First-principles data

full-Heusler CsK$_{2}$Sb by HSE06 → theoretical smallest valence-to-conduction band separation at the same k-point 1.56 eV, ρ 3.39 g cm⁻³, E$_{hull}$ (compound itself excluded from the hull) -5 meV per atom; vs measured: band gap 1.0 eV (cubic, AlCu2Mn type, p-type)
MnPd(CN)2 [R-3m] by r2SCAN → V/N 12.5 Å^3/atom
O5 V2 [Cc] by r2SCAN → ρ 2.27 g cm⁻³, E$_{hull}$ (compound itself excluded from the hull) 42 meV per atom, cohesive energy of the solid 5.80 eV/atom; vs measured: O5 V2 (Pmmn): density 3.36 g/cm³ (293 K), cohesive energy 5.56 eV per atom
As1 Ir2 Sb1 Te2 [P2$_{1}$] by r2SCAN+rVV10 → magnetization M 0.00 μB/atom
O6 Sr1 Ti1 W1 [F$\bar{4}$3m] by r2SCAN → ΔH$_{f}$ -2.93 eV/atom
β-GaAlO$_{3}$ [C2/m] by PBE → ΔH$_{f}$ -2.40 eV/atom
LiYS2 [R-3m] by r2SCAN+rVV10 → ρ 3.30 g cm⁻³, E$_{hull}$ (compound itself excluded from the hull) -51 meV per atom, cohesive energy of the solid 5.17 eV/atom
CsMgBr3 [P63/mmc] by r2SCAN+rVV10 → ΔH$_{f}$ -1.91 eV/atom
Ge1 Ti1 Y1 [P4/nmm] by r2SCAN+rVV10 → maximum local magnetic moment 0.74 μB, saturation magnetization 0.09 T, modulus of the electron spin polarization P(E$_{F}$) 34 %, E(lowest non-FM order) − E(FM) 39 meV per magnetic atom
Cr1 Nb1 Ni2 Sn2 [P6$_{3}$/mmc] by r2SCAN → maximum local magnetic moment 3.21 μB, saturation magnetization 0.39 T, modulus of the electron spin polarization P(E$_{F}$) 34 %, E(lowest non-FM order) − E(FM) 23 meV per magnetic atom
As1 Br4 P1 S2 [P1] by r2SCAN+D4 → ΔH$_{f}$ -0.21 eV/atom
Rh1 Sc1 Zn2 [Fm$\bar{3}$m] by r2SCAN → magnetization M 0.00 μB/atom
Cu4 Hf3 Si4 [Immm] by r2SCAN → ρ 9.38 g cm⁻³, E$_{hull}$ (compound itself excluded from the hull) 2 meV per atom, cohesive energy of the solid 5.38 eV/atom, density of states at the Fermi energy 0.40 per eV per atom
Mn3 O2 Sb2 Sr2 [I4/mmm] by r2SCAN → ρ 5.70 g cm⁻³, cohesive energy of the solid 4.18 eV/atom, density of states at the Fermi energy 0.228 per eV per atom
Hf2SnS5 [P3m1] by PBE → magnetization M 0.00 μB/atom
double perovskite NaBa$_{2}$OsO$_{6}$ by r2SCAN → maximum local magnetic moment 0.44 μB, saturation magnetization 0.08 T, modulus of the electron spin polarization P(E$_{F}$) 97 %, E(lowest non-FM order) − E(FM) 10 meV per magnetic atom; vs measured: net moment 0.02 μB/atom (in a saturating field, roughly, the net moment of a canted antiferromagnet, at a low temperature, by magnetisation measurements, on a single crystal)
Cd1 Ge1 K2 O4 [I$\bar{4}$] by r2SCANh → theoretical energy band gap 3.86 eV
Co3 F12 Pd1 [P$\bar{1}$] by r2SCAN+U → maximum local magnetic moment 3.11 μB, saturation magnetization 0.18 T, E(lowest non-FM order) − E(FM) -69 meV per magnetic atom
LaBr2Cl [P21/m] by r2SCAN+rVV10 → magnetization M 0.00 μB/atom
double perovskite La$_{2}$CoFeO$_{6}$ [R$\bar{3}$] by r2SCAN → ρ 7.07 g cm⁻³, E$_{hull}$ (compound itself excluded from the hull) -10 meV per atom, cohesive energy of the solid 6.12 eV/atom
Ag1 F3 Li1 [Cc] by r2SCAN+rVV10 → ρ 4.77 g cm⁻³, cohesive energy of the solid 3.51 eV/atom
ThBi [Pm-3m] by PBE → ρ 11.94 g cm⁻³, E$_{hull}$ (compound itself excluded from the hull) 26 meV per atom, cohesive energy of the solid 4.95 eV/atom, density of states at the Fermi energy 1.25 per eV per atom
L10 NiPd [P4/mmm] by PBE → maximum local magnetic moment 0.81 μB, saturation magnetization 0.47 T, modulus of the electron spin polarization P(E$_{F}$) 80 %, E(lowest non-FM order) − E(FM) 58 meV per magnetic atom
Ce1 Pd1 Sb1 [P6$_{3}$mc] by r2SCAN → V/N 24.6 Å^3/atom
K1 Ni1 O5 Tb2 [Pnma] by r2SCAN+U (remark: 4f moments left out; the magnetic order is undecided) → maximum local magnetic moment 0.94 μB, saturation magnetization 0.10 T, E(lowest non-FM order) − E(FM) 0.0 meV per magnetic atom
Ba2 Fe2 O5 [Pbam] by r2SCAN+U → ΔH$_{f}$ -2.35 eV/atom
Al4 Mg1 Y1 [P6$_{3}$mc] by r2SCAN → bulk modulus B$_{0}$ 77 GPa
TeF4 [I41/amd] by r2SCAN+rVV10 → theoretical smallest valence-to-conduction band separation at the same k-point 3.23 eV
O6 Ti1 U2 [P2/c] by r2SCAN → theoretical energy band gap 0.49 eV
Ca1 Mg1 N2 Zn1 [P3m1] by HSE06 → V/N 12.6 Å^3/atom
CaLaAs [P4/nmm] by r2SCAN+rVV10 → ΔH$_{f}$ -1.11 eV/atom
Bi2 S3 [P$\bar{3}$m1] by an optimally tuned hybrid (PBE-based, with a spin-orbit correction) → theoretical difference between the minimum direct gap and the fundamental gap with the optimally tuned hybrid functional 0.01 eV